{"formula": "tetragonal Co15AgSn4", "sg": "P4/mmm, no. 123", "xc": "PET-OMat-S (machine-learned potential)", "bulk modulus [GPa]": 144}
{"formula": "tetragonal ZrRuIr2", "sg": "P4/mmm, no. 123", "xc": "MACE-MPA-0 (machine-learned potential)", "bulk modulus [GPa]": 248}
{"formula": "cubic Nb2TaMo", "sg": "Fm-3m, no. 225", "case": "on the lattice of Nb2WMo", "xc": "r2SCAN", "bulk modulus [GPa]": 231}
{"formula": "rhombohedral SrBiFeTiO6", "sg": "R3, no. 146", "xc": "PET-OMat-S (machine-learned potential)", "remark": "not the ground state", "bulk modulus [GPa]": 105}
{"formula": "LiNbRhGa", "sg": "F-43m", "xc": "MACE-MPA-0 (machine-learned potential)", "bulk modulus [GPa]": 176}
{"formula": "orthorhombic Co2Ag3Ru3", "sg": "Amm2, no. 38", "xc": "MACE-MPA-0 (machine-learned potential)", "remark": "doubtful: it relaxed to a cell whose proportions differ from the given one's by over 8%", "bulk modulus [GPa]": 152}
{"formula": "trigonal W2Ir3Ru3", "sg": "P-3m1, no. 164", "case": "on the lattice of Nb2Ir3Ru3", "xc": "MACE-MPA-0 (machine-learned potential)", "bulk modulus [GPa]": 328}
{"formula": "TiAg", "sg": "P4/mmm", "xc": "PBEsol", "bulk modulus [GPa]": 128}
{"formula": "FrAg2CuTe2", "sg": "C2/m", "xc": "r2SCAN", "remark": "doubtful: it relaxed to a cell whose proportions differ from the given one's by over 8%", "bulk modulus [GPa]": 13}
{"formula": "hexagonal Cu6SbSn", "sg": "P-6m2, no. 187", "xc": "PBEsol", "bulk modulus [GPa]": 123}
{"formula": "tetragonal Sc2FeAl4Ga2", "sg": "I4/mmm, no. 139", "xc": "PBEsol", "bulk modulus [GPa]": 95}
{"formula": "orthorhombic Cu2ZnPbS2Se2", "sg": "Fmm2, no. 42", "xc": "PET-MAD-S 1.6 (machine-learned potential)", "bulk modulus [GPa]": 63}
{"formula": "orthorhombic Na2CdPb", "sg": "Cmcm, no. 63", "xc": "PBEsol", "bulk modulus [GPa]": 19}
{"formula": "tetragonal In2PAs", "sg": "P-4m2, no. 115", "xc": "GFN1-xTB (tight binding)", "bulk modulus [GPa]": 60}
{"formula": "CaLa2PbO6", "sg": "R-3", "xc": "r2SCAN", "bulk modulus [GPa]": 88}
{"formula": "fluorite-type MgF2", "sg": "Fm-3m", "xc": "rVV10", "bulk modulus [GPa]": 113, "experimental value": "MgF2 (P42/mnm): bulk modulus 105.1 GPa (Brillouin scattering at room temperature)"}
{"formula": "trigonal Zn2Al2S2Se3", "sg": "P-3m1, no. 164", "xc": "LDA", "bulk modulus [GPa]": 54}
{"formula": "Ti2Zr2O", "sg": "P4/mmm", "case": "on the lattice of Hf2Zr2O", "xc": "PBEsol", "bulk modulus [GPa]": 95}
{"formula": "hexagonal Ni3Au", "sg": "P63/mmc, no. 194", "case": "on the lattice of Ni3In", "xc": "MACE-MPA-0 (machine-learned potential)", "bulk modulus [GPa]": 136}
{"formula": "Zr2AuAl3", "sg": "R-3m", "xc": "PET-OMat-S (machine-learned potential)", "bulk modulus [GPa]": 119}
{"formula": "trigonal Sc3Pd2Cu", "sg": "P-3m1, no. 164", "case": "on the lattice of Sc3Au2Cu", "xc": "MACE-MPA-0 (machine-learned potential)", "bulk modulus [GPa]": 70}
{"formula": "hexagonal CdSe", "xc": "r2SCAN+D3(BJ)", "bulk modulus [GPa]": 54, "experimental value": "bulk modulus 53 GPa (wurtzite)"}
{"formula": "rhombohedral TlHF2", "sg": "R-3m, no. 166", "xc": "N12", "bulk modulus [GPa]": 22}
{"formula": "Y3AlN", "sg": "Pm-3m", "xc": "N12", "bulk modulus [GPa]": 97}